Simulation summary

PBEsol run on Li2TaNbO6 (space group R-3), under 2 GPa pressure finished: cell volume per atom = 10 A^3/atom
PBE+D3(BJ) run on NbW2MoS8 (space group P3m1), -0.8% isotropic strain within the (0001) plane finished: cell volume per atom = 17 A^3/atom
PBEsol run on Ge2SeTe (space group R-3m) finished: cell volume per atom = 24 A^3/atom
EDIP (force field) run on 4H-SiC (space group P6_3mc), under uniaxial strain of +3% in the [0001] direction finished: cell volume per atom = 11 A^3/atom [measured: unstrained SiC (R3m): volume 10.33 Å³/atom (diffraction)]
PET-MAD-S 1.6 (machine-learned potential) run on Lu2ScAl9 (space group P-3m1) finished: cell volume per atom = 18 A^3/atom
PBE+D3(BJ) run on AlN (space group P-6m2) finished: cell volume per atom = 9 A^3/atom [measured: AlN (P63mc): volume 10.43 Å³/atom (diffraction)]
PBEsol run on Nb2AsP (space group Imm2), under uniaxial strain of +0.75% in the [001] direction finished: cell volume per atom = 16 A^3/atom
PBE run on NaNO2 (space group Imm2), under uniaxial strain of -0.8% in the [010] direction finished: cell volume per atom = 14 A^3/atom [measured: unstrained NaNO2 (Imm2): volume 13.92 Å³/atom (diffraction)]
PW91 run on CaCu5-type LaNi5 finished: cell volume per atom = 14 A^3/atom [measured: volume 14.42 Å³/atom (diffraction)]
CHGNet 0.3.0 (machine-learned potential) run on Li3Fe3TeO8 (space group R-3m), -0.8% uniaxial strain along [0001] finished: cell volume per atom = 11 A^3/atom
r2SCAN run on matlockite-type BaFCl finished: cell volume per atom = 23 A^3/atom [measured: volume 23.25 Å³/atom (diffraction)]
LDA run on SnSi5 (space group P2_1/m), +1% isotropic strain within the (001) plane finished: cell volume per atom = 22 A^3/atom
MACE-MPA-0 (machine-learned potential) run on A15 V3Ga (space group Pm-3n) finished: cell volume per atom = 14 A^3/atom
EAM (force field) run on Ta2WMo2 (space group I4mm), +0.75% isotropic strain within the (001) plane finished: cell volume per atom = 17 A^3/atom
vdW-DF-C09 run on MgCdZn2O4 (space group Pm) finished: cell volume per atom = 13 A^3/atom
PBEsol run on TaSiCSn (space group Pmm2), under 20 GPa pressure finished: cell volume per atom = 15 A^3/atom
LDA run on Ge3SSe2 (space group P-3m1), under 3 GPa pressure finished: cell volume per atom = 19 A^3/atom
r2SCAN+rVV10 run on AlB2N3 (space group C2/m) finished: cell volume per atom = 10 A^3/atom
PBE run on face-centered cubic Sb finished: cell volume per atom = 27 A^3/atom [measured: volume 24.49 Å³/atom (diffraction)]
GFN1-xTB (tight binding) run on In3Ga2AlP6 (space group Cm), under uniaxial strain of +2% in the [100] direction finished: cell volume per atom = 24 A^3/atom
PBE run on SrCaZr2O6 (space group Imm2), under 5 GPa pressure finished: cell volume per atom = 13 A^3/atom
MACE-MPA-0 (machine-learned potential) run on PrMnCo (space group Ima2) (remark: doubtful: it relaxed to a cell whose proportions differ from the given one's by over 8%) finished: cell volume per atom = 18 A^3/atom
PBE run on CsSnI2Br (space group Imma), ordered, space group Imma finished: cell volume per atom = 48 A^3/atom
PBEsol run on AlNO4 (space group P3_221) finished: cell volume per atom = 10 A^3/atom
PET-OMat-S (machine-learned potential) run on TaNb4P5 (space group R-3m) finished: cell volume per atom = 17 A^3/atom
rigid-ion Morse (force field) run on BaSrTi2O6 (space group Fm-3m), -2.4% isotropic strain within the (001) plane finished: cell volume per atom = 12 A^3/atom
Tersoff (force field) run on SiGe (space group Cm), under 2 GPa pressure finished: cell volume per atom = 22 A^3/atom
PET-OMAD-S (machine-learned potential) run on FeCoAs2 (space group Pmn2_1), +1.2% isotropic strain within the (001) plane finished: cell volume per atom = 13 A^3/atom
SevenNet-l3i5 (machine-learned potential) run on K2NaCl3 (space group P-3m1), P-3m1 ordered phase, 33% dissimilar pairs finished: cell volume per atom = 29 A^3/atom
PET-OMAD-S (machine-learned potential) run on YScGa2N4 (space group Cm) finished: cell volume per atom = 11 A^3/atom
PBE run on Hg2Zn2S3Se (space group P3m1), +2.4% isotropic strain within the (11-20) plane finished: cell volume per atom = 25 A^3/atom
PBE run on Pb4SnSe5 (space group I4/mmm), -2% isotropic strain within the (001) plane finished: cell volume per atom = 29 A^3/atom